{"formula": "Mo3ReS8", "sg": "Imm2", "xc": "DFT (PBE)", "density of states within about 0.4 eV of the Fermi level [states/eV per atom]": 0.241}
{"formula": "Ta2WMo2", "sg": "No. 69", "case": "(001)-plane biaxial strain: -1.5%", "xc": "rSCAN", "volume [Å³ per atom]": 16}
{"formula": "delta′-Ti2N", "case": "(001)-plane biaxial strain: -1.6%", "measured": "unstrained Ti2N (I41/amd): volume = 12.58 Å³/atom (diffraction)", "xc": "DFT (PBEsol)", "volume [Å³ per atom]": 12}
{"formula": "2H-SnS2", "measured": "smallest direct gap = 2.88 eV (CdI2 type, single crystal, forbidden direct transitions, optical absorption)", "xc": "HSE06 hybrid DFT", "computed smallest direct gap [eV]": 2.674}
{"formula": "Sr2CP2Cl2", "sg": "No. 12", "case": "(001)-plane biaxial strain: -3%", "xc": "PET-OMat-S+D3(BJ) (machine-learned potential)", "lowest optical phonon at the zone centre (negative if imaginary) [cm⁻¹]": 47.74}
{"formula": "NiFe", "sg": "No. 25", "measured": "NiFe (P4/mmm): volume = 11.49 Å³/atom (diffraction)", "xc": "EAM (force field)", "volume [Å³ per atom]": 11}
{"formula": "ordered Mg0.5Zn0.5Si2O5", "sg": "No. 38", "xc": "rigid-ion Morse (force field)", "remark": "doubtful: it relaxed to a cell whose proportions differ from the given one's by over 8%", "lowest optical phonon at the zone centre (negative if imaginary) [cm⁻¹]": -56.32}
{"formula": "LuAlO3", "sg": "R3m", "xc": "HSE06 hybrid DFT", "computed band gap [eV]": 5.5}
{"formula": "Al2AsSb", "sg": "R3m", "xc": "DFT-LDA", "lowest optical phonon at the zone centre (negative if imaginary) [cm⁻¹]": 59.23}
{"formula": "ordered Hf0.75Ti0.25O2", "sg": "No. 25", "xc": "DFT (PBE)", "formation energy [eV per atom]": -3.3}
{"formula": "Ti5V2C2N5", "sg": "R3m", "case": "+1.5% biaxial strain in the (0001) plane", "xc": "PET-OMAD-S (machine-learned potential)", "volume [Å³ per atom]": 9}
{"formula": "ordered Ba0.5Sr0.5TiO3", "sg": "No. 6", "measured": "Ba0.5Sr0.5TiO3 (alloy, Pm-3m): smallest direct gap = 3.96 eV (film, optical transmittance)", "xc": "r2SCAN meta-GGA", "computed smallest direct gap [eV]": 2.837}
{"formula": "NbP", "sg": "No. 187", "measured": "NbP (I41md): bulk modulus = 207 GPa (synchrotron XRD in a diamond anvil cell)", "xc": "MACE-MPA-0 (machine-learned potential)", "bulk modulus [GPa]": 200}
{"formula": "AlB5P6", "sg": "No. 187", "xc": "GFN1-xTB (tight binding)", "remark": "without LO-TO splitting", "highest zone-center phonon [cm⁻¹]": 1126}
{"formula": "Sn5Ge3O8", "sg": "Cm", "case": "at 1.5 GPa", "xc": "r2SCAN+rVV10", "volume [Å³ per atom]": 16}
{"formula": "ordered W0.5Mo0.5O3", "sg": "No. 129", "case": "at a pressure of 10 GPa", "xc": "HSE06@PBE", "computed smallest direct gap [eV]": 1.829}
{"formula": "CsBiV2O7", "sg": "No. 26", "xc": "r2SCAN meta-GGA", "largest spin moment on one atom [μB]": 0.000}
{"formula": "AuAlTe2", "sg": "No. 160", "xc": "DFT (PBEsol)", "volume [Å³ per atom]": 30}
{"formula": "Cs2PbGeI6", "sg": "No. 123", "xc": "DFT (PBE)", "electron effective mass [electron masses]": 0.18}
{"formula": "4H-SiC", "sg": "P63mc", "case": "-0.5% biaxial strain in the (0001) plane", "measured": "unstrained SiC (4H, P63mc): static permittivity = 9.7 (300 K)", "xc": "DFT (PBEsol)", "static dielectric constant": 11}
{"formula": "Sr3Hf2SnO9", "sg": "No. 123", "xc": "RPBE", "electron effective mass [electron masses]": 0.42}
{"formula": "LaBiAl2O6", "sg": "No. 123", "xc": "DFT-LDA", "elastic constant C33 [GPa]": 377.4, "elastic constant C44 [GPa]": 158.1}
{"formula": "TiV4Si3", "sg": "I4/mcm", "xc": "DFT (PBE)", "volume [Å³ per atom]": 13}
{"formula": "Ga5AlP6", "sg": "No. 6", "case": "(001)-plane biaxial strain: -1.5%", "xc": "DFT (PBEsol)", "longest distance from P to its first shell of neighbours [Å]": 2.361, "strain normal to the (001) plane [%]": 0.734}
{"formula": "Ni3Fe", "sg": "No. 166", "measured": "Ni3Fe (Cu3Au type, Pm-3m): saturation moment per atom = 1.2 μB (ordered, approximate)", "xc": "DFT (PBEsol)", "magnetic moment [μB per atom]": 1.1}
{"formula": "MoSSe", "sg": "No. 186", "case": "under uniaxial strain of +0.8% in the [1-100] direction", "xc": "PBE+D3(BJ)", "remark": "doubtful", "electron effective mass [electron masses]": 0.56}
{"formula": "spinel CdCr2Se4", "sg": "Fd-3m", "xc": "DFT (PBE)", "formation energy [eV per atom]": -0.6}
{"formula": "Rb2SnBr6", "sg": "Fm-3m", "case": "on the lattice of Rb2SnI6", "xc": "HSE06@PBE", "computed band gap [eV]": 2.7}
{"formula": "Ta2W", "sg": "Fmmm", "xc": "r2SCAN+rVV10", "density of states within about 0.2 eV of the Fermi level [states/eV per atom]": 0.868, "mean Fermi velocity [10⁵ m/s]": 5.873}
{"formula": "stannite-type Cu2HgSnSe4", "xc": "rSCAN", "formation energy [eV per atom]": -0.3}
{"formula": "Ba2YCu3O8", "sg": "No. 123", "case": "(001)-plane biaxial strain: +1%", "xc": "PET-OMat-S (machine-learned potential)", "volume [Å³ per atom]": 13}
{"formula": "CoPtPd2Si4", "sg": "No. 6", "case": "+1.5% [001] uniaxial strain, lateral dimensions fixed", "xc": "DFT (PBE)", "mean distance to the nearest neighbour [Å]": 2.387, "shortest distance from Pd to its first shell of neighbours [Å]": 2.427, "longest distance from Pd to its first shell of neighbours [Å]": 2.927}